Computed values

With DFT-r2SCAN, we obtain for HfCuGa (space group P63/mmc) a mean atomic volume of 16.0 A^3/atom.
Calculations on an atomically thin sheet of scandium(III) selenide (two stacked monolayers, same orientation, selenium above deeper-lying selenium) with HSE06+D3 yield an ionization potential (IP) of 6.97 eV.
Calculations on an atomically thin sheet of lutetium oxybromide (2L, parallel orientation, Br eclipsing Br) with r²SCAN+D3(BJ) yield a calculated direct band gap of 4.475 eV.
Calculations on Hf<sub>4</sub>AgHgN<sub>2</sub> (space group P-3m1) (2/2 superlattice) with DFT-PBEsol yield a mean atomic volume of 16.0 A^3/atom.
With PBEsol+SOC, we obtain for CuNi (space group P-3m1) (2/2 superlattice) a calculated E<sub>gap</sub> of 0.00 eV.
With DFT-PBEsol, we obtain for Al<sub>2</sub>S<sub>2</sub>Te (space group I4<sub>1</sub>md) a second-order elastic constant C<sub>33</sub> of 52.04 GPa, a second-order elastic constant C<sub>44</sub> of 21.84 GPa, a highest zone-center phonon frequency of the computed cell of 474.5 cm-1, a median ħω of optical transitions of 5.425 eV, a ν<sub>VRH</sub> of 0.210 and a polycrystalline longitudinal sound velocity of 4.084 km/s.
With DFT-PBEsol, we obtain for LiNbFeSn (space group F-43m) a m<sub>h</sub>* (harmonic average over directions) of 0.897 mₑ.
With DFT-HSE06, we obtain for Ni<sub>3</sub>Pd<sub>3</sub>Cd<sub>2</sub> (space group P-6m2) (1/1 superlattice) a D(E) averaged from about 0.4 eV below to about 0.4 eV above E<sub>F</sub> of 0.235 states/eV per atom, a spin polarization P close to the Fermi level of -6.15 % and a largest on-site spin moment of 0.994 μ_B.
Calculations on Li2SiS3 (space group Cc) with DFT-HSE06 yield a calculated E<sub>gap</sub> of 4.27 eV.
With PET-OMat-S (machine-learned potential), we obtain for Ba<sub>2</sub>CoGe (space group R3m) a second-order elastic constant C<sub>11</sub> of 41.30 GPa, a second-order elastic constant C<sub>12</sub> of 17.96 GPa, a second-order elastic constant C<sub>13</sub> of 0.35 GPa, a second-order elastic constant C<sub>33</sub> of 0.56 GPa, a second-order elastic constant C<sub>44</sub> of -0.02 GPa and a highest zone-center phonon frequency of the computed cell of 196.5 cm-1.
With r²SCAN+D3(BJ), we obtain for 2H-tantalum disulfide (space group P6<sub>3</sub>/mmc) a mean atomic volume of 19.3 A^3/atom. Measurements on it find a volume of 19.18 Å³/atom (diffraction).
With DFT-PBEsol, we obtain for AgAuCu<sub>4</sub> (space group C2/m) (2/2 superlattice) a mean atomic volume of 13.4 A^3/atom.